DFT results

Task: estimate the HSE06+BSE result for aluminum tetraoxycarbide (#36) (+1% biaxial strain in the (001) plane, other dimensions held).
Answer: refractive index at 589 nm including excitonic effects 1.911
When unstrained Al4CO4 (orthorhombic) is measured, the refractive index is 2.01 (at 589 nm, greatest principal value).

Q: What does HSE06 give for Cr2Ta3 (#139) (remark: doubtful: the reference from which the result counts may be unsound)?
A: The E_f is 0.33 eV atom⁻¹.

Task: estimate the r2SCAN result for AsGa4PSb2 (#82) (+1.5% uniaxial strain along [100], other dimensions held).
Answer: min. optical phonon freq. at Γ (imag. as negative) 72.53 1/cm

Q: What does r²SCAN+D3(BJ)-ATM give for CsLaS2O8 (P-3m1)?
A: The min. optical phonon freq. at Γ (imag. as negative) is -54.55 1/cm, the relative permittivity ε_r (electronic contribution, averaged over directions) is 2.357, the polarization-averaged long-wavelength refractive index is 1.535 and the double refraction (n_e − n_o) is -0.018.

Task: estimate the r2SCAN result for Ag2BaCaF2Te2 (#99) (at 1 GPa).
Answer: min. optical phonon freq. at Γ (imag. as negative) 50.91 1/cm, relative permittivity ε_r (electronic contribution, averaged over directions) 5.946 and polarization-averaged long-wavelength refractive index 2.438

Task: estimate the r²SCAN+D3(BJ) result for PtS4Se2Zr2 (#156).
Answer: mean atomic volume 22.3 A^3/atom

Q: What does PET-OMAD-S (machine-learned potential) give for Al3AsGaN3 (#156) (-0.8% biaxial strain in the (0001) plane)?
A: The min. optical phonon freq. at Γ (imag. as negative) is 82.38 1/cm.

Q: What does DD-RSH-CAM give for MgZn2O3 (I4/mmm)?
A: The calculated electronic band gap is 4.73 eV.
Measurements on MgZn2O3 (alloy, P63mc) find a band gap of 3.99 eV (film, optical transmission).